Y4In2O in P2_1/m, No. 11
functional: HSE
theoretical band gap: 0.00 eV

kotoite (trimagnesium diborate)
functional: HSE
theoretical band gap: 7.26 eV

magnesium cobaltite (MgCo2O4) in Fd-3m, No. 227
functional: r²SCAN
theoretical band gap: 1.77 eV

ordered CdSe0.25S0.75 in Pmn2_1, No. 31
functional: HSEsol
theoretical band gap: 1.94 eV

Ca2BeSi2O7 in P-421m
functional: DD-RSH-CAM
theoretical band gap: 9.13 eV

GaS in R-3m
functional: DD-r2SCANH with spin-orbit coupling
theoretical band gap: 2.83 eV
expt.: GaS (3-layer polytype, R-3m): band gap 2.55 eV (film, room-temperature photoluminescence)

ordered Sn0.5Ge0.5O2 in P2/c, No. 13
functional: HSE
theoretical band gap: 3.62 eV

Zn2SnSe4 in I-42m, No. 121
functional: DD-RSH-CAM with spin-orbit coupling
theoretical band gap: 2.28 eV